Computed values

[PBEsol+D3(BJ)] Cd3BeSe4 (space group I-42m): volume = 24.1 Å³/atom
[AK13] RbCsSb2STe3 (space group P1): mean electronic relative permittivity = 5.162, long-wavelength refractive index (mean over directions) = 2.272
[DFT (PBEsol)] SnInSb2 (space group Cmmm): volume = 27.9 Å³/atom
[MACE-MPA-0 (machine-learned potential)] FeNi (space group Cmmm) (remark: without LO-TO splitting): top optical phonon = 244 cm-1
[DFT (PBEsol)] InK2CsCl6 (space group R3): volume = 33.8 Å³/atom
[PET-OMAD-S (machine-learned potential)] Ni5Sc (space group F-43m), -0.8% biaxial strain in the (111) plane: volume = 11.8 Å³/atom; vs experiment: unstrained Ni5Sc (P6/mmm): volume 12.34 Å³/atom (diffraction)
[MS-PBEl] tetragonal tungstic oxide (space group P4/nmm), -3.6% biaxial strain in the (100) plane (remark: doubtful: the cell's symmetry or starting geometry may have kept it from a lower structure): volume = 13.8 Å³/atom; vs experiment: unstrained WO3 (P4/nmm): volume 13.83 Å³/atom (diffraction)
[ωB97X] K2NiF4-type C2S, +2% biaxial strain in the (100) plane: calculated smallest direct gap = 12.15 eV